Computed values

DFT (r2SCAN) gives Ti6CoPt (I4/mmm) (+1% biaxial strain in the (001) plane) a unit-cell edge length a of 4.376 Å, a lattice constant c of 13.12 Å, a calculated density of 7.153 g/cm3, an average distance from each atom to its closest neighbor of 2.700 Å, a distance from cobalt to the closest atom in its first coordination shell of 2.667 Å and a longest center-to-vertex distance in the Co coordination polyhedron of 2.667 Å.
hybrid DFT (HSE06) gives wurtz-stannite Cu2MgSiS4 (+1% biaxial strain in the (001) plane) a unit-cell edge length a of 7.637 Å, a lattice constant b of 6.529 Å, a lattice constant c of 6.151 Å, a calculated density of 3.332 g/cm3, an average distance from each atom to its closest neighbor of 2.222 Å and a distance from magnesium to the closest atom in its first coordination shell of 2.440 Å. In the lab, Cu2MgSiS4 (Pmn21) shows a = 7.563, b = 6.448, c = 6.179 Å (single crystal, single-crystal X-ray diffraction, on the paper's own axes). In the lab, unstrained Cu2MgSiS4 (orthorhombic, Pmn21) shows a density of 3.392 g/cm³ (from X-ray cell).
r2SCAN+D3(BJ) gives Bi2Te3-type In2Te3 (R-3m, rhombohedral) (at 2 GPa) a unit-cell edge length a of 4.225 Å, a lattice constant c of 28.45 Å, a calculated density of 6.935 g/cm3, an average distance from each atom to its closest neighbor of 2.910 Å, a distance from indium to the closest atom in its first coordination shell of 2.862 Å and a longest center-to-vertex distance in the In coordination polyhedron of 3.101 Å. Measurements on In2Te3 (sphalerite, F-43m) at ambient pressure find a density of 5.8 g/cm³ (high-temperature form). Measurements on In2Te3 (tetradymite type, R-3m) find a = 4.27, c = 29.65 Å (high-pressure phase).
DFT (r2SCAN) predicts that AlAuTeSe (P4mm, tetragonal) (at 2 GPa) has a unit-cell edge length a of 3.927 Å, a lattice constant c of 11.30 Å, a calculated density of 8.201 g/cm3, an average distance from each atom to its closest neighbor of 2.646 Å, a distance from gold to the closest atom in its first coordination shell of 2.777 Å and a longest center-to-vertex distance in the Au coordination polyhedron of 3.089 Å.